half-Heusler HfNiSi | GGA-PBEsol | a: 5.720 angstrom | calculated density: 9.413 g/cm^3 | average nearest-neighbor distance: 2.477 angstrom | minimum distance between any two atoms: 2.477 angstrom
HfNbS4 (P2/m) | PBE+D3(BJ) | a: 5.725 angstrom | lattice constant b: 3.440 angstrom | c: 5.995 angstrom | calculated density: 5.621 g/cm^3 | average nearest-neighbor distance: 2.485 angstrom | β angle of the conventional unit cell: 90.16 degrees
monoclinic Sc2InN3 (C2/m), Pb substitutional on In (PbIn), 25% Pb doping | GGA-PBEsol | a: 10.67 angstrom | lattice constant b: 3.238 angstrom | c: 9.140 angstrom | doped-site bond distance d_avg, averaged over the 6 nearest neighbours: 2.410 angstrom | change in cell volume per atom: 2.272 %
rhombohedral ZnSnN2 (R3m), O substitutional on N (ON) (next to 3 Sn and 1 Zn), 1 in every 14 substituted | r²SCAN | a: 3.410 angstrom | c: 16.42 angstrom | doped-site bond distance d_avg, averaged over the 4 nearest neighbours: 2.188 angstrom | change in cell volume per atom: 1.093 %
MgZn2O3 (P63mc), Mn substituting for Zn (site 2 of 2), 1 in 12 | GGA-PBE | a: 3.299 angstrom | c: 15.76 angstrom | doped-site bond distance d_avg, averaged over the 4 nearest neighbours: 2.054 angstrom | change in cell volume per atom: 0.463 %
scheelite-type CaSeO4, Cd substitutional on Ca (CdCa), 1 in every 4 substituted | GGA-PBEsol | a: 5.029 angstrom | c: 11.61 angstrom | doped-site bond distance d_avg, averaged over the 8 nearest neighbours: 2.438 angstrom | change in cell volume per atom: -0.790 %
tetragonal HfTi2N3 (I4/mmm) | GGA-PBE | a: 3.089 angstrom | c: 13.14 angstrom | calculated density: 8.378 g/cm^3 | average nearest-neighbor distance: 2.107 angstrom | minimum distance between any two atoms: 2.069 angstrom
monoclinic ordered Mo0.5W0.5S2 (Cm) | PBE+D3(BJ) | a: 12.16 angstrom | lattice constant b: 3.155 angstrom | c: 5.466 angstrom | calculated density: 6.537 g/cm^3 | average nearest-neighbor distance: 2.401 angstrom | β angle of the conventional unit cell: 98.62 degrees
GeSb2Te4, sheet | GGA-PBEsol | a: 4.190 angstrom | thickness excluding van der Waals radii: 10.93 angstrom
tetragonal Na6AsPSe8 (P-4) | GGA-PBEsol | a: 7.251 angstrom | c: 7.288 angstrom
cubic BaTiO3 (Pm-3m) | LDA | a: 3.946 angstrom | average nearest-neighbor distance: 2.137 angstrom | mean separation ⟨d⟩ between titanium and its 6 closest neighbors: 1.973 angstrom [observed: a = 4 Å (cubic perovskite, high-temperature paraelectric phase)]
delafossite AgInO2 | GGA-PBEsol | a: 3.275 angstrom | c: 18.83 angstrom [observed: a = 3.277, c = 18.887 Å (3-layer polytype, powder XRD)]
monoclinic NbVO5 (Cc), N substitutional on O (N_{O}) (site 5 of 5), 10% N doping | GGA-PBE | a: 12.44 angstrom | lattice constant b: 4.876 angstrom | c: 5.673 angstrom | doped-site bond distance d_avg, averaged over the 2 nearest neighbours: 1.975 angstrom | change in cell volume per atom: 2.269 %
orthorhombic BaAg2SnS4 (I222) | r²SCAN | a: 6.848 angstrom | lattice constant b: 7.237 angstrom | c: 8.193 angstrom [observed: a = 6.885, b = 7.122, c = 8.136 Å (single crystal, single-crystal X-ray diffraction, on the paper's own axes)]
In4AlAsSb4 (Cm), Hg substituting for In (site 1 of 4), 1 in 12 | r²SCAN | a: 7.805 angstrom | lattice constant b: 4.529 angstrom | c: 18.63 angstrom | doped-site bond distance d_avg, averaged over the 4 nearest neighbours: 2.780 angstrom | change in cell volume per atom: -0.488 %
monoclinic In3Ga2Al3N8 (Pm), C substitutional on N (CN) (site 5 of 8), 12.5% C doping | r²SCAN | a: 5.806 angstrom | lattice constant b: 3.243 angstrom | c: 10.80 angstrom | doped-site bond distance d_avg, averaged over the 4 nearest neighbours: 2.053 angstrom | change in cell volume per atom: 2.008 %
MoO3-II (P21/m), N substituting for O (2-fold site), 4.17% N | rev-vdW-DF2 | a: 3.926 angstrom | lattice constant b: 3.710 angstrom | c: 7.245 angstrom | average distance from the dopant site to its nearest neighbor: 1.802 angstrom | change in cell volume per atom: 0.503 %
triclinic ordered Sn0.375Si0.625 (P1), As substitutional on Si (AsSi) (site 4 of 5), 1 in every 20 substituted | GGA-PBEsol | a: 4.111 angstrom | lattice constant b: 7.199 angstrom | c: 7.196 angstrom | doped-site bond distance d_avg, averaged over the 4 nearest neighbours: 2.620 angstrom | change in cell volume per atom: 0.709 %
rhombohedral Na2HCl (R-3m), biaxially strained by -0.8% in the (0001) plane ({111} in cubic notation) | GGA-PBEsol | a: 3.692 angstrom | c: 18.39 angstrom
trigonal ordered Sn0.25Si0.25Ge0.5 (P3m1) | GGA-PBE | a: 4.177 angstrom | c: 20.49 angstrom
kesterite Cu2ZnGeTe4, Au substitutional on Zn (AuZn), 1 in every 5 substituted | r²SCAN | a: 6.024 angstrom | doped-site bond distance d_avg, averaged over the 4 nearest neighbours: 2.689 angstrom | change in cell volume per atom: 0.034 %
tetragonal Nb (I4/mmm), substitutional Zr dopant (ZrNb), +1.5% biaxial strain in the (001) plane, 1/32 doping | GGA-PBEsol | a: 3.319 angstrom | c: 3.236 angstrom | doped-site bond distance d_avg, averaged over the 14 nearest neighbours: 3.067 angstrom | change in cell volume per atom: 0.504 %
zinc-blende InP | GGA-PBEsol | a: 5.879 angstrom | calculated density: 4.766 g/cm^3 | average nearest-neighbor distance: 2.546 angstrom | minimum distance between any two atoms: 2.546 angstrom [observed: a = 5.86 Å (single crystal, 300 K), density 4810 kg/m³, or 4.81 g/cm³ (zincblende, 298 K)]
tetragonal NiRu (P4/mmm) | GGA-PBEsol | a: 2.559 angstrom | c: 3.640 angstrom | calculated density: 11.13 g/cm^3 | average nearest-neighbor distance: 2.559 angstrom | minimum distance between any two atoms: 2.559 angstrom